Compound & Space group & System & measured & Method & Remark & Volume [Å3/atom] \\
\hline
Mn4Fe2InGa & Pmmm & - & - & PET-OMat-S (machine-learned potential) & - & 13.1 \\
HgSn4S2Te3 & I4/mmm & - & - & r2SCAN & - & 29.2 \\
NpCo2Ge2 & I4/mmm & - & - & HSE12s & doubtful & 17.4 \\
PdSnTeSe3 & P21 & +2% uniaxial deformation along [010] & - & PET-MAD-S 1.6 (machine-learned potential) & - & 27.3 \\
CoPdAu2Sn4 & C2/m & -1.6% biaxial strain in the (100) plane & - & r2SCAN & - & 20.0 \\
Ga2AlSb2P & Imm2 & - & - & r2SCAN+D4 & - & 25.5 \\
chalcopyrite CuGaS2 & I-42d & -3% uniaxial strain along [110] & unstrained CuGaS2 (I-42d): volume 18.72 Å³/atom (diffraction) & CHGNet 0.3.0 (machine-learned potential) & - & 19.0 \\
YPdSb2 & P4/nmm & - & - & r2SCAN & - & 23.6 \\
InAl4P4Sb & R3m & +2% isotropic strain within the (0001) plane & - & PET-OMAD-S (machine-learned potential) & - & 23.6 \\
In2TeS & Ima2 & +1.2% isotropic strain within the (001) plane & - & rev-vdW-DF2 & - & 30.2 \\
HgZn3STe3 & R3m & +0.75% isotropic strain within the (0001) plane & - & PET-MAD-S 1.6 (machine-learned potential) & - & 28.1 \\
Fe9Al2Zn & P-3m1 & - & - & r2SCAN & - & 12.1 \\
Cd3Hg3S2Te4 & P3m1 & - & - & r2SCAN & - & 32.1 \\
MnAl & P4/mmm & - & - & r2SCAN & - & 13.4 \\
Hg2Cd3Se5 & R3m & - & - & r2SCAN & - & 29.2 \\
Rb2O8IBr & I-4m2 & at 5 gigapascals & - & HSE06 & - & 16.8 \\